Computed values

As measured, unstrained NaF (Fm-3m) has a band gap of 11.5 eV. With GW (G0W0 from PBE), we obtain for rock-salt NaF [Fm-3m] (uniaxially strained by -1% along [110]) a calculated VBM–CBM gap of 10.38 eV.
Calculations on GeSi4C4Sn [R3m] (+0.8% biaxial strain in the (0001) plane) with DFT (PBE) yield a calculated VBM–CBM gap of 0.00 eV.
With DFT (PBEsol), we obtain for SnSi5Ge5C [Pm] (uniaxially strained by +1% along [100]) a calculated VBM–CBM gap of 0.00 eV.
Calculations on the niobium titanium oxide NbTi3O8 [P2/m] (+0.5% biaxial strain parallel to (010)) with WC yield a calculated VBM–CBM gap of 0.00 eV.
Calculations on cubic perovskite PbTiO3 with B3PW91 yield a calculated VBM–CBM gap of 2.96 eV.
Calculations on Si3C2Ge [Cmc21] (at 8 GPa) with SCAN yield a calculated VBM–CBM gap of 0.00 eV.
Calculations on the zirconium platinum sulfide ZrPtS4 [P2/m] (-3% biaxial strain parallel to (100)) with WC yield a calculated VBM–CBM gap of 0.38 eV.
Measurements on unstrained GaP0.5As0.5 (alloy, F-43m) find a band gap of 2.0 eV (300 K). With HSE06@PBE, we obtain for ordered GaP0.5As0.5 [Cm] (+3% strain along [100], no Poisson relaxation) a calculated VBM–CBM gap of 1.54 eV.
Calculations on Zn6WTeN8 [Pm] (uniaxially strained by -1.2% along [001]) with HSE06@PBE yield a calculated VBM–CBM gap of 2.54 eV.
Calculations on the manganese sulfide MnS [P6_3/mmc] with PW91 (remark: not the ground state) yield a calculated VBM–CBM gap of 0.00 eV.
With HSE06 hybrid DFT, we obtain for a sheet of bismuth telluride Bi2Te3 a calculated VBM–CBM gap of 1.46 eV.
With HSE06 hybrid DFT, we obtain for a sheet of TlGaSSe a calculated VBM–CBM gap of 1.16 eV.
In experiments on unstrained WSe2 (2H, P63/mmc), the band gap is 1.2 eV (bulk, indirect). With GW (G0W0 from PBE), we obtain for 2H-WSe2 (uniaxially strained by +0.8% along [1-100]) a calculated VBM–CBM gap of 1.21 eV.
With DFT-LDA, we obtain for PbSiBi2 [R3m] (cell parameters taken from PbGeBi2) a calculated VBM–CBM gap of 0.00 eV.
Experiment gives Cd0.5Zn0.5S0.5Se0.5 (wurtzite, P63mc) a band gap of 2.43 eV (film, 300 K, optical transmission). Calculations on ordered Cd0.5Zn0.5S0.5Se0.5 [P3m1] with PBEsol0 yield a calculated VBM–CBM gap of 2.31 eV.
Calculations on Sr2ZrTiO6 [Fm-3m] with r2SCAN meta-GGA yield a calculated VBM–CBM gap of 2.91 eV.
With HSE06 hybrid DFT, we obtain for LiScO2 [P41212] (on the lattice of LiAlO2) a calculated VBM–CBM gap of 6.17 eV.
As measured, TiO2 (phase not stated) at ambient pressure has a band gap of 3.1 eV (approximate). Calculations on the titanium oxide TiO2 [P4_12_12] (pressure: 6 GPa) with DFT (PBEsol) yield a calculated VBM–CBM gap of 1.99 eV.
Calculations on WSeTe [P-6m2] (+0.75% biaxial strain in the (0001) plane) with rev-vdW-DF2 yield a calculated VBM–CBM gap of 0.42 eV.
Experiment gives InP0.4As0.6 (alloy, F-43m) a band gap of 0.79 eV (film, 77 K, photoluminescence). Calculations on ordered InP0.4As0.6 [C2] with HSE06 hybrid DFT yield a calculated VBM–CBM gap of 0.77 eV.
With GW (G0W0 from PBE), we obtain for GaAlPSb [R3m] a calculated VBM–CBM gap of 0.96 eV.
Experimentally, unstrained KTa0.5Nb0.5O3 (alloy) has a band gap of 3.6 eV. Calculations on ordered KTa0.5Nb0.5O3 [P4/mmm] ([100], [001] shear strain component = +1.2%) with HSE06@PBE yield a calculated VBM–CBM gap of 3.49 eV.
With SCAN, we obtain for Ru2PtAg [P3m1] (at 4 GPa) a calculated VBM–CBM gap of 0.00 eV.
Experiment gives CdS (wurtzite, P63mc) at ambient pressure a band gap of 2.58 eV (exciton reflectance). Calculations on the cadmium sulfide CdS [P6_3/mmc] (pressure: 3 GPa) with DFT (PBE) yield a calculated VBM–CBM gap of 0.69 eV.
Calculations on orthorhombic CsPbBr3 [Pnma] (+2% uniaxial strain along [100]) with DFT (PBEsol) yield a calculated VBM–CBM gap of 2.81 eV.
Calculations on HfWCSi [R3m] (uniaxially strained by +2% along [1-100]) with WC yield a calculated VBM–CBM gap of 0.00 eV.
In experiments on In0.5Al0.5N (alloy, wurtzite, P63mc), the optical gap is 2.56 eV (film, sputtered on sapphire, degenerate n-type 10^20-10^21 cm-3, Burstein-Moss shifted). Calculations on ordered In0.5Al0.5N [P-4m2] with DFT (PBEsol) yield a calculated VBM–CBM gap of 0.98 eV.
With DFT (PBE), we obtain for Pb2Sn2SeTe3 [Pmmm] a calculated VBM–CBM gap of 0.00 eV.
With HSE06@PBE, we obtain for a sheet of PtPdSe2S2 a calculated VBM–CBM gap of 2.17 eV.
With DFT (PBE), we obtain for Cs2SnI6 [Fm-3m] (-2.25% uniaxial strain along [111], other dimensions held) a calculated VBM–CBM gap of 0.19 eV.
In the lab, LaCoO3 (perovskite, R-3c) shows a band gap of 0.8 eV (approximate value). Calculations on cubic LaCoO3 [Pm-3m] with r²SCAN+rVV10 yield a calculated VBM–CBM gap of 0.00 eV.
Calculations on MgB2Br8 [P-3m1] with PBE+D3(BJ) yield a calculated VBM–CBM gap of 2.12 eV.